{"formula": "CsMg2Zn2As3", "sg": "No. 115", "case": "neutral Ar interstitial defect, 32-atom host supercell", "xc": "hybrid DFT (HSE06)", "computed largest spacing between adjacent energy levels near the Fermi level [eV]": 1.684, "computed energy separation between the highest filled and lowest empty states [eV]": 1.684}
{"formula": "Cu2MoSe4", "sg": "No. 121", "case": "nanosheet, number of layers: 4", "xc": "optPBE-vdW", "orientationally averaged effective hole mass (harmonic average) [m_e]": 0.963}
{"formula": "MgCu2In", "case": "(110) film, about 11 Å thick, with Au for the outermost Cu", "xc": "DFT-PBEsol", "near-Fermi-level density of states (DOS, window half-width ≈ 0.2 eV) [states/eV per atom]": 0.303}
{"formula": "YRhAu2", "sg": "P4/mmm", "case": "neutral Y vacancy, 32-atom cell", "xc": "DFT (LDA)", "near-Fermi-level density of states (DOS, window half-width ≈ 0.4 eV) [states/eV per atom]": 0.371}
{"formula": "Li2TiTeO6", "sg": "R3", "xc": "hybrid DFT (HSE06)", "average volume per atom [Å³ per atom]": 10.7}
{"formula": "Co5B2P", "sg": "No. 69", "xc": "DFT-PBEsol", "remark": "doubtful: it relaxed to a cell whose proportions differ from the given one's by over 8%", "net magnetic moment of the simulation cell (spin only) [μB]": 7.173, "largest single-site spin moment (m_max) [μB]": 0.510}
{"formula": "wolframite-type iron vanadate", "xc": "DFT-PBEsol", "remark": "not the ground state", "closest atom–atom distance [Å]": 1.744}
{"formula": "Ti5WCo4(110) slab", "sg": "No. 123", "case": "6.4 Å thick", "xc": "r2SCAN+rVV10", "computed energy band gap [eV]": 0.00}
{"formula": "CZTSe", "sg": "No. 121", "case": "substitutional Sb impurity at the Sn site, 1-in-4 replacement", "xc": "hybrid DFT (HSE06)", "computed energy separation between the highest filled and lowest empty states [eV]": 0.000}
{"formula": "Co2Pt", "sg": "No. 139", "xc": "DFT (r2SCAN)", "average volume per atom [Å³ per atom]": 12.4}
{"formula": "La3YPt8", "sg": "No. 8", "case": "substitutional Hf impurity at the La site (next to 4 La and 12 Pt), 1-in-9 replacement", "xc": "r2SCAN+SOC", "remark": "doubtful: the average over energy may be far from the value at the Fermi level itself, and can even change the other way", "near-Fermi-level density of states (DOS, window half-width ≈ 0.4 eV) [states/eV per atom]": 0.489}
{"formula": "Rb2NaScBr6", "sg": "I4/m", "case": "S substituting for Br (2-fold site), 1 in 30", "xc": "DFT (r2SCAN)", "computed largest spacing between adjacent energy levels near the Fermi level [eV]": 2.804, "computed energy separation between the highest filled and lowest empty states [eV]": 0.000}
{"formula": "platinum diselenide", "sg": "No. 166", "case": "nanosheet, thickness 1 layer", "xc": "HSEsol", "computed energy band gap [eV]": 1.92, "measured": "PtSe2 (1T monolayer, P-3m1): band gap 1.79 eV (monolayer, film, scanning tunneling spectroscopy)"}
{"formula": "V2CoNi2Si4", "sg": "P3m1", "case": "(11-20) surface, 5.6 Å film", "xc": "DFT-PBEsol", "magnetic moment [μB per atom]": 0.14}
{"formula": "HfIrSb", "sg": "P-42m", "xc": "LAK", "remark": "doubtful: it includes the strain energy of another functional's geometry", "E_f [eV atom⁻¹]": -0.79}
{"formula": "SrRuRhP2", "sg": "I-4m2", "case": "K substituting for Sr, 1 in 5", "xc": "hybrid DFT (HSE06)", "remark": "doubtful: it includes the strain energy of another functional's geometry", "ΔE_sub [eV]": 1.25}
{"formula": "palladium sulfide", "sg": "No. 131", "case": "substitutional Se impurity at the S site, x_Se = 12.5%", "xc": "DFT (r2SCAN)", "computed energy separation between the highest filled and lowest empty states [eV]": 0.000}
{"formula": "CaAgO2", "sg": "C2/m", "xc": "DFT (LDA)", "average volume per atom [Å³ per atom]": 12.6}
{"formula": "Zr3AlCN", "sg": "P-3m1", "case": "neutral C vacancy, 36-atom cell", "xc": "HSEsol", "near-Fermi-level density of states (DOS, window half-width ≈ 0.4 eV) [states/eV per atom]": 0.355}
{"formula": "TiWCr2N2", "sg": "No. 99", "xc": "DFT (r2SCAN)", "computed energy band gap [eV]": 0.00}
{"formula": "Ga2S2Te", "sg": "No. 109", "case": "substitutional Hf impurity at the Ga site, 1-in-16 replacement", "xc": "DFT-PBEsol", "remark": "doubtful", "net magnetic moment of the simulation cell (spin only) [μB]": 0.237, "largest single-site spin moment (m_max) [μB]": 0.047}
{"formula": "MgScNi(001) slab", "sg": "No. 63", "case": "7.5 Å thick", "xc": "DFT-PBEsol", "near-Fermi-level density of states (DOS, window half-width ≈ 0.2 eV) [states/eV per atom]": 0.918}
{"formula": "CaYPt2(110) slab", "sg": "No. 123", "case": "12.2 Å thick", "xc": "WC", "remark": "doubtful", "near-Fermi-level density of states (DOS, window half-width ≈ 0.2 eV) [states/eV per atom]": 0.548}
{"formula": "calcium tungstate", "sg": "No. 15", "case": "substitutional Lu impurity at the Ca site, 1-in-4 replacement", "xc": "DFT-PBEsol", "remark": "doubtful: it relaxed to a cell whose proportions differ from the given one's by over 8%", "ΔE_sub [eV]": 0.46}
{"formula": "Rb6Li2Ag4Bi3Sb", "sg": "No. 8", "xc": "hybrid DFT (HSE06)", "remark": "doubtful: the cell and its end members may not have kept one structure", "energy relative to the composition-weighted average of Rb3LiAg2Bi2 and Rb3LiAg2Sb2 in their Pm forms [meV/atom]": 0.385}
{"formula": "CaCu3", "sg": "No. 166", "case": "substitutional Cd impurity at the Ca site, 1-in-8 replacement", "xc": "DFT (r2SCAN)", "a-axis lattice constant [Å]": 4.113, "c-axis lattice parameter [Å]": 14.54, "⟨dNN⟩ (dopant site, 14-fold coordination) [Å]": 3.190, "volume change per atom [%]": -1.783}
{"formula": "Fe3Co5Pd2", "sg": "No. 156", "xc": "SevenNet-0 (machine-learned potential)", "E_f [eV atom⁻¹]": 0.14}
{"formula": "HfTi2VSe8", "case": "nanosheet", "xc": "DFT-PBEsol", "E_vac − EF [eV]": 5.36}
{"formula": "ordered CdSe0.5Te0.5", "sg": "No. 156", "case": "substitutional Mg impurity at the Cd site (next to 1 Se and 3 Te), 1-in-16 replacement", "xc": "DFT (r2SCAN)", "ΔE_sub [eV]": -1.12}
{"formula": "PtPdSi2(010) slab", "sg": "No. 11", "case": "3.6 Å thick", "xc": "DFT-PBEsol", "computed energy band gap [eV]": 0.00}
{"formula": "Y6VO12", "sg": "No. 148", "case": "neutral Cu interstitial defect, 38-atom supercell, referenced to the pure elements", "xc": "optPBE-vdW", "remark": "doubtful: it includes the strain energy of another functional's geometry", "formation enthalpy [eV]": -0.59}
{"formula": "CoNi(001) slab", "sg": "No. 62", "case": "9.9 Å thick", "xc": "DFT-PBEsol", "E_vac − EF [eV]": 4.49}